MoIr (Cmmm) / HSE06 / atomic volume: 14.7 Å3/atom; vs expt.: MoIr (Pmma): volume 14.64 Å³/atom (diffraction)
Nb3Au2 (I4/mmm) / PET-OMat-S (machine-learned potential) / atomic volume: 18.0 Å3/atom; vs expt.: volume 17.34 Å³/atom (diffraction)
Hf2Ti3VIn2C2 (Fmmm) / vdW-DF2 / atomic volume: 16.9 Å3/atom
Si5C (P3m1), +1.6% biaxial strain in the (0001) plane / r2SCAN+rVV10 / atomic volume: 17.1 Å3/atom
CdCN2 (R-3m), (11-20) in-plane biaxial strain of +1.6% / PBEsol / atomic volume: 13.2 Å3/atom; vs expt.: unstrained CdCN2 (R-3m): volume 13.10 Å³/atom (diffraction)
HfRuCoZn (F-43m) / HSE06 / atomic volume: 14.3 Å3/atom
Pt3CdO6 (Cmmm) / PBEsol / atomic volume: 11.6 Å3/atom
Sr4As2HBr (R-3m) / PET-OMAD-S (machine-learned potential) / atomic volume: 29.4 Å3/atom